Compound, Space group, System, Method, Volume [Å³ per atom], lab value
Cs2AgSbCl6 double perovskite, Fm-3m, -, DFT-PBEsol, 29.5, "volume = 30.32 Å³/atom (213 K, diffraction)"
tetragonal Ca7Bi3O2, I4/mmm, (001) plane strained biaxially by +2.4%, PET-OMat-S (machine-learned potential), 26.4, -
rhombohedral NbS2, R-3m, under uniaxial strain of -3% in the [11-20] direction, r2SCAN+rVV10, 19.7, -
Al2Br3I3, P-6, at 3 GPa, SCAN+rVV10, 31.6, -
CoAl3, P63/mmc, +1.5% uniaxial strain along [0001], DFT (r2SCAN), 13.9, -
tetragonal TaHf7, I4/mmm, -, PET-MAD-S 1.6 (machine-learned potential), 21.4, -
trigonal PdCo3Ni4Ge4, P3m1, -, MACE-MPA-0 (machine-learned potential), 12.5, -
orthorhombic TiWMoCo, Imm2, -, EAM (force field), 15.3, -